Computed values

1. Pb3(B3O7)(NO3) (space group Pnma): DFT-HSE06 unit-cell edge length a 10.510 Å, cell length b 8.049 Å, c 11.258 Å [experiment: a = 10.348, b = 7.891, c = 11.212 Å (293 K, diffraction, on the paper's own axes)]
2. hydroxyl topaz (Al2SiO4(OH)2) (space group Pnma): optB86b-vdW unit-cell edge length a 9.011 Å, cell length b 8.569 Å, c 4.685 Å